Simulation summary

When LuWSe2Br3 in C2 is calculated with DFT-HSE06, the calculated least direct gap is 1.86 eV. When L12 TiRh3 is calculated with phonons alone in r2SCAN, at 300 K, the mean free path of electrons at 300 K in r2SCAN is 7.1 nm. We ran DFT-r2SCAN on YCuZnSb2 in P3m1 and found that its volume is 24 Å³ per atom. We ran DFT-HSE06 on Cs3Sb2Br9 in P-3m1 and found that its calculated band gap is 2.4 eV. Measurements on it find an optical gap of 2.66 eV (powder, exciton absorption peak). When B2 LuAu in Pm-3m is calculated with DFT-r2SCAN, the net magnetic moment is 0.0 μB per atom. When Cu1 O3 Y1 in P63/mmc is calculated with r2SCAN+rVV10, the formation energy is -2.3 eV per atom. When HfTaB4 in Immm (wavelength: 633, thickness: 10) is calculated with DFT-PBEsol, the least plasma energy over polarisations is 6.75 eV, the ratio of the second-greatest to the greatest of the three principal plasma energies is 0.96, the reflectance at 633 nm is 60 %, the plasmonic quality −ε1/ε2 at 633 nm is 0.44, the lightness L* is 79 and the redness a* is 1. When Al1 Ba2 O6 Sb1 in Fm-3m is calculated with DD-r2SCANH with spin-orbit coupling, the calculated band gap is 4.5 eV.